{"compound": "tetragonal IrFe₄", "space_group": "I4/m, tetragonal", "system": "+3% uniaxial deformation along [110], cell otherwise fixed", "method": "PBEsol+DMFT", "calculated band gap Eg [eV]": 0.0}
{"compound": "B20 NiSi", "method": "LAK", "calculated band gap Eg [eV]": 0.0, "measured": "NiSi (Pnma): band gap 0 eV (a metal, no gap)"}
{"compound": "rhombohedral Ga₂CaAs₂", "space_group": "R3̄m, rhombohedral", "method": "DFT (r2SCAN)", "calculated band gap Eg [eV]": 0.2}
{"compound": "Sc2In3Ga3N8", "space_group": "P3m1", "method": "hybrid DFT (HSE06)", "calculated band gap Eg [eV]": 1.6}